Simulation summary

Formula & Symmetry & System & Method & Result & expt. \\
\hline
Fe2Ru9Ag & P4/mmm & - & DFT-PBEsol & magnetic moment per atom 0.1 Bohr magnetons per atom & - \\
Sr2AgCuS2F2 & P-4m2 & - & DFT-HSE06 & lattice parameter along the a axis 4.029 angstrom; lattice parameter c 8.929 angstrom; mass density 5.142 g/cm^3; average distance from each atom to its closest neighbor 2.522 angstrom & - \\
Ba2YNbO6 & Fm-3m, cubic & uniaxial strain ∥ [111]: +1% & HSE06@PBE & theoretical bandgap 4.9 eV & unstrained Ba2YNbO6 (Fm-3m): band gap 3.8 eV (powder, diffuse reflectance) \\
SrLa4Mg & P4/mmm & - & PBEsol+SOC & N(E) within ~0.2 eV of EF 1.225 states/eV per atom & - \\
In7AlN8 & Cm & at 8 GPa & HSE06@PBE & theoretical direct band gap 1.091 eV & - \\
GdTlSe2 & R-3m, rhombohedral & - & DFT-r2SCAN & theoretical bandgap 1.3 eV & - \\
CsRb2Ag3As2 & R-3m, rhombohedral & -4.5% equibiaxial strain in (0001) & DFT-HSE06 & theoretical bandgap 1.8 eV & - \\
coesite (SiO2) & - & +2% equibiaxial strain in (100) & mBJ & harmonic average of the effective mass of holes over crystal directions 3.889 m_0 & - \\